| Crystal | Space group | Method | Remark | G (polycrystalline average) [GPa] | Effective isotropic Young modulus Y [GPa] | Isotropic Poisson's ratio | Single-crystal elastic constant C11 [GPa] | Single-crystal elastic constant C12 [GPa] | Single-crystal elastic constant C13 [GPa] | experiment |
|---|---|---|---|---|---|---|---|---|---|---|
| Lu (lutetium) | #194 | optB88-vdW | - | 33.7 | 82.5 | 0.225 | 95.6 | 29.4 | 25.0 | shear modulus = 27.1 GPa, Young's modulus = 68.6 GPa (CRC handbook value), Poisson's ratio = 0.261 (298 K), C11 = 86.2 GPa (single crystal), C12 = 32 GPa (hcp, single crystal, 300 K, adiabatic), C13 = 28 GPa (hcp, single crystal, 300 K) |
| InNbO$_4$ (indium niobate) | #13 | rVV10 | - | 61.3 | 163 | 0.331 | 234 | 135 | 135 | - |
| rock salt rubidium fluoride | - | HSEsol | - | 15.0 | 38.6 | 0.289 | 63.0 | 14.2 | 14.2 | shear modulus = 12.7 GPa (single crystal, Voigt-Reuss-Hill average of single-crystal constants), Young's modulus = 33.35 GPa (NaCl structure, polycrystal, 298 K, Voigt-Reuss-Hill average of single-crystal constants, from single-crystal elastic constants), Poisson's ratio = 0.299 (rock salt, 295 K, Hill average of single-crystal constants, ultrasonic pulse), C11 = 55.2 GPa (NaCl type, single crystal, 298 K), C12 = 12.5 GPa (rock salt, single crystal) |
| MnSiO3 | P21/c | revTPSS | - | 41.9 | 108 | 0.288 | 126 | 57.2 | 56.9 | - |
| α-boron suboxide | - | rev-vdW-DF2 | - | 206 | 475 | 0.154 | 585 | 125 | 52.4 | shear modulus = 206 GPa (polycrystal), Young's modulus = 470 GPa (ceramic, 298 K, with <1% boron, extrapolated to zero porosity) |
| hexagonal nickel(II) sulfide | - | r²SCAN+D3 | D3 may have made this false | 53.0 | 138 | 0.304 | 200 | 82.9 | 76.7 | - |
| calcite-type cadmium carbonate | - | revPBE+D3 | - | 33.6 | 90.1 | 0.343 | 180 | 94.0 | 72.7 | - |
| LaFe$_4$Sb$_{12}$ | #204 | LDA | - | 64.1 | 160 | 0.250 | 230 | 45.2 | 45.2 | shear modulus = 57 GPa (skutterudite, 298 K, 99% dense), Young's modulus = 141 GPa (skutterudite, 298 K, 99% dense), Poisson's ratio = 0.23 (skutterudite, 298 K, 99% dense) |
| A15 V3Si | Pm-3n | LAK | - | 88.7 | 231 | 0.301 | 327 | 127 | 127 | Young's modulus = 213 GPa (ultrasonic), Poisson's ratio = 0.298, C11 = 233.6 GPa (A15, single crystal, 77 K), C12 = 151 GPa (A15, single crystal, 77 K) |
| zinc blende mercury telluride | - | vdW-DF-cx | - | 12.2 | 33.3 | 0.362 | 49.1 | 35.9 | 35.9 | shear modulus = 14.6 GPa (290 K, Hill average from single-crystal stiffnesses), Young's modulus = 39.4 GPa (290 K, Hill average from single-crystal stiffnesses), Poisson's ratio = 0.344 (isotropic average of measured elastic constants), C11 = 54.8 GPa (zincblende, 290 K), C12 = 38.1 GPa (zincblende, 290 K) |
| scheelite-type calcium molybdate | - | PBE+U | - | 33.9 | 87.9 | 0.298 | 129 | 51.9 | 45.8 | shear modulus = 39.84 GPa (293 K, Hill average from single-crystal elastic constants), Young's modulus = 103 GPa, Poisson's ratio = 0.29, C11 = 144 GPa (single crystal, 293 K), C12 = 64.8 GPa (single crystal, 293 K), C13 = 47 GPa (powellite, single crystal, 298 K) |
| post-perovskite calcium iridate | - | vdW-DF3-opt2 | - | 76.2 | 199 | 0.307 | 383 | 105 | 81.3 | - |
| cubanite (CuFe$_2$S$_3$) | #62 | r²SCAN+D3 | D3 may have made this false | 25.1 | 67.5 | 0.345 | 116 | 49.3 | 51.0 | - |
| BGO (bismuth germanate) | - | r²SCAN+rVV10 | - | 46.9 | 113 | 0.206 | 131 | 30.8 | 30.8 | C11 = 115.8 GPa (single crystal, 298 K), C12 = 27 GPa (single crystal, 298 K) |
| jamesonite Pb$_4$FeSb$_6$S$_{14}$ | - | HSE06 | - | 12.2 | 31.0 | 0.273 | 42.6 | 14.5 | 24.3 | - |
| HoVO$_4$ (holmium orthovanadate) | #141 | revPBE+D3 | - | 51.0 | 136 | 0.334 | 252 | 48.9 | 84.4 | C11 = 246.4 GPa |